Simulation summary

When BaCu₃Ni₄(P₂O₇)₄ [P2, no. 3] is calculated with r2SCAN+U, the density is 4.30 g/cm³.

We ran r2SCAN+rVV10 on Bi₂CdO₄ [P2₁/c, no. 14] and found that its volume is 16.5 Å³ per atom. Experimentally, Bi2CdO4 (I41/amd) has a volume of 17.49 Å³/atom (293 K, diffraction).